Sc$_2$Mg$_2$Rh in I4/mmm, #139 | r2SCAN meta-GGA | mass per unit volume 3.91 g/cm3 | ΔE vs. competing phases 3 meV per atom | crystal binding energy relative to isolated atoms 3.83 eV atom⁻¹ | electronic DOS g(E$_F$) 0.55 per eV per atom
Ba$_2$V$_3$O$_9$ in P2$_1$, #4 | HSE06, on the structure from r2SCAN+U, of the electrons alone, at long wavelengths | linear birefringence 0.099 | refractive index n 1.899
ZrFe$_4$P$_2$ in P4$_2$/mnm, #136 | r2SCAN meta-GGA | mean atomic volume 12.8 A^3/atom
ScSiH in Cmcm, #63 | r2SCAN meta-GGA | shear modulus μ 69 GPa | Young's modulus E 169 GPa
Th3P4-type La$_3$Te$_4$ | the Boltzmann equation for a metal (r2SCAN, scaled by Ziman's formula, with PBEsol's spin-orbit correction) | ρ$_{ph}$(77 K) from Ziman's formula (r2SCAN, with any SOC correction) 60.11 μΩ-cm
ZrGe in Pm-3m, #221 | r2SCAN meta-GGA | heat of formation -0.40 eV atom⁻¹
HoGaO$_3$ in Pnma, #62 | DD-r2SCANH (remark: 4f levels left out) | bandgap difference (lowest direct − fundamental, DD-r2SCANH) 0.00 eV
Mg3Cr2O7 in Cmc21 | r2SCAN+U | shear modulus μ 107 GPa | Young's modulus E 270 GPa
TaFeSi in Pnma, #62 | r2SCAN+rVV10 | mean atomic volume 13.5 A^3/atom
wurtzite-derived MgGeN$_2$, temperature: 300, mass of: Ge, mass: 28.1 | Boltzmann equation in the hybrid HSE06, with Ge's mass set to 28.1 | relative coherence contribution to the lattice thermal conductivity at room temperature (BTE, HSE06, mass of one element modified) 0.50 % | HSE06-BTE ratio of four-phonon to total scattering for heat-conducting modes at room temperature, with the mass of one atomic species altered 2.2 % | 50% heat accumulation mean free path Λ$_{50}$ at room temperature from the Boltzmann transport equation (HSE06, mass substitution on one element) 223.1 nm | a-axis lattice thermal conductivity at room temperature (BTE, HSE06, atomic mass of one element modified) 76.68 W m-1 K-1 | BTE-calculated LTC along the b axis at room temperature using the HSE06 hybrid functional with one element assigned a different mass 77.37 W m-1 K-1 | lattice thermal conductivity along the c axis at room temperature (BTE, HSE06) with the atomic mass of one element altered 79.46 W m-1 K-1
Ho$_2$SCl$_2$ in R-3m, #166 | vdW-DF3-opt2 | mean atomic volume 23.0 A^3/atom
SnS$_2$ in Fd-3m, #227 | Boltzmann equation in r2SCAN | lattice thermal conductivity anisotropy ratio κ$_{max}$/κ$_{min}$ at room temperature (BTE, r2SCAN) 1.00 | lowest principal lattice thermal conductivity at room temperature from the phonon Boltzmann equation with r2SCAN force constants 6.50 W m-1 K-1 | r2SCAN average phonon linewidth-to-frequency ratio at room temperature 1.9 % | r2SCAN BTE lattice thermal conductivity at room temperature, averaged over x, y and z 6.50 W m-1 K-1 [expt.: SnS2 (P-3m1): thermal conductivity = 3.45 W/(m K) (nanostructure, 16 nm, in the basal plane, 295 K, microfabricated thermoelectric measurement platform)]
Mg$_2$AsN$_3$ in Cmc2$_1$, #36, (010) surface plane | r2SCAN meta-GGA | E$_{surf}$ 1.51 J/m^2
FePd$_{15}$Cu$_4$ in P4/mmm, #123 | r2SCAN meta-GGA | heat of formation -0.08 eV atom⁻¹
CsNbN$_2$ in Fd-3m, #227 | TASK | computed min. direct gap minus E$_g$ (TASK mGGA) 0.00 eV
Rh$_7$Ir$_2$ in P-3m1, #164, (01-13) surface plane | r2SCAN+rVV10 | E$_{surf}$ 2.75 J/m^2
CuInF$_6$ in R-3, #148 | r2SCAN+U | mass per unit volume 4.88 g/cm3 | ΔE vs. competing phases 3 meV per atom
Zn$_5$In$_2$S$_8$ in I-4m2, #119 | AMSET without the carriers' screening of phonons (r2SCAN's bands fitted to HSE06's, with spin-orbit coupling) | μ$_p$ at 900 K from AMSET 2 cm2/V·s | maximum p-type power factor at 900 K from AMSET 6.9 μW/(cm K²) | S (AMSET, p = 10¹⁹ cm⁻³, T = 900 K) 555 uV/K | ZT_max (p-type, T = 900 K, κ$_{ph}$ assumed) 0.50 | AMSET-calculated p-type mobility at 900 K along the axis with the second-highest mobility 2 cm2/V·s | hole POP scattering rate at 900 K (undoped crystal) 531.8 per ps
LiVF$_5$ in C2/c, #15 | r2SCAN+U (remark: the magnetic order is undecided) | net magnetic moment μ 0.14 μ_B/atom
Hf$_3$SiC in Cmcm, #63 | the Boltzmann equation for a metal (on r2SCAN's electron-phonon coupling, with PBEsol's spin-orbit correction) | electron MFP at room temperature (r²SCAN, incl. SOC correction if any) 5.2 nm | intrinsic (phonon-limited) resistivity ρ at room temperature 29.83 μΩ-cm | r2SCAN resistivity of a square wire of width 8 nm at room temperature, including any spin-orbit correction 24.6 μΩ-cm | τ$_{Drude}$ (300 K, r2SCAN, SOC-corrected where applicable) 10.2 fs | r2SCAN electrical resistivity anisotropy ratio (max/min, including any SOC correction) 2.68 | electrical resistivity due to phonon scattering at room temperature in the direction of highest conductivity (r²SCAN plus any spin-orbit coupling correction) 17.44 μΩ-cm
KBrO$_4$ in I4$_1$/a, #88 | HSE06 hybrid DFT | computed E$_g$ 5.78 eV
YRhGa in Pnma, #62 | r2SCAN meta-GGA | shear modulus μ 29 GPa | Young's modulus E 82 GPa
ScNi2Al in Fm-3m | r2SCAN meta-GGA | bulk modulus B$_0$ 145 GPa
YWB$_4$ in Pbam, #55 | HSE06 hybrid DFT | heat of formation -0.64 eV atom⁻¹